Simulation summary

At the PBE0@PBE level, rhombohedral GeMg₂O₆Sn [#146] (pressurized to 2 GPa) shows a calculated smallest direct gap of 5.868 eV.

According to HSE06@PBE, orthorhombic GeMg₃O₄ [#65] has a calculated smallest direct gap of 3.361 eV.

At the DFT (PBE) level, hexagonal BeIn₂P₂S [#187] shows a calculated smallest direct gap of 0.390 eV.

At the DFT (PBEsol) level, trigonal AlGaN₂ [#156] (biaxially strained by -1% in the (0001) plane) shows a calculated smallest direct gap of 2.882 eV.

At the DFT (PBE) level, orthorhombic BaO₆SnZr₂ [#25] (-3.6% biaxial (010) strain at constant perpendicular cell length) shows a calculated smallest direct gap of 3.051 eV.

At the r2SCAN+D4 level, rhombohedral AlBiO₃ [#161] (-2.25% biaxial (0001) strain at constant perpendicular cell length) shows a calculated smallest direct gap of 3.348 eV.

According to HSEsol, a sheet of Cu₂S₂Se₂W has a calculated smallest direct gap of 2.605 eV.

According to SCAN, tetragonal Al₃As₂P [#119] has a calculated smallest direct gap of 2.166 eV.

At the HSE06@PBE level, Pb3S2Se [I4/mmm] (+0.8% biaxial strain in the (001) plane) shows a calculated smallest direct gap of 0.806 eV.

At the HSE06@PBE level, orthorhombic Al₂CaHfO₆ [#44] (pressurized to 3 GPa) shows a calculated smallest direct gap of 6.051 eV.

At the BLYP level, tetragonal AlBiO₄ [#113] (constrained to the AlNbO₄ lattice) shows a calculated smallest direct gap of 0.932 eV.

At the r2SCAN meta-GGA level, orthorhombic GeO₆Si₂ [#21] (+3% biaxial (010) strain at constant perpendicular cell length) shows a calculated smallest direct gap of 5.011 eV.

At the DFT (PBEsol) level, tetragonal AgCuGa₂Se₄ [#82] (-1.5% strain applied along the [110] axis) shows a calculated smallest direct gap of 0.150 eV.

At the PBE0 level, rhombohedral GaLu₃O₆ [#146] shows a calculated smallest direct gap of 6.383 eV.

Experiment gives MgO3Ti (R-3) at ambient pressure a band gap of 3.7 eV (298 K). According to DFT (PBE), rhombohedral MgO₃Ti [#167] (pressurized to 6 GPa) has a calculated smallest direct gap of 2.460 eV.

Experiment gives O3PbSn (Fd-3m) a band gap of 2.8 eV (powder, UV-vis diffuse reflectance). At the mBJ level, orthorhombic O₃PbSn [#38] shows a calculated smallest direct gap of 4.254 eV.

At the DFT-LDA level, hexagonal GeIn₂MgO₆ [#187] (remark: doubtful: the gap is so narrow that the bands may be crossed or inverted) shows a calculated smallest direct gap of 0.291 eV.

At the HSE06@PBE level, trigonal S₇SeW₄ [#156] (-1% strain applied along the [112̄0] axis) shows a calculated smallest direct gap of 1.905 eV.

As measured, BrNa (Fm-3m) at ambient pressure has a band gap of 7.1 eV. According to LDA+SOC, NaCl-type BrNa (pressurized to 3 GPa) has a calculated smallest direct gap of 4.002 eV.

Experiment gives unstrained Cd3O10Se3 (P21) a band gap of 4.39 eV (298 K, UV-vis diffuse reflectance). At the PBE0@PBE level, monoclinic Cd₃O₁₀Se₃ [#4] (-4.5% biaxial (010) strain at constant perpendicular cell length) shows a calculated smallest direct gap of 5.855 eV.

At the WC level, HfZr2TiO8 [I-4] shows a calculated smallest direct gap of 3.430 eV.

At the rev-vdW-DF2 level, WSTe [Pm] (+2% biaxial strain in the (001) plane) shows a calculated smallest direct gap of 0.521 eV.

At the MS2 level, cubic Mg₃S₄Zn [#221] shows a calculated smallest direct gap of 0.756 eV.

At the HSE06@PBE level, orthorhombic AsO₄P [#62] (biaxially strained by -1.6% in the (001) plane) shows a calculated smallest direct gap of 6.348 eV.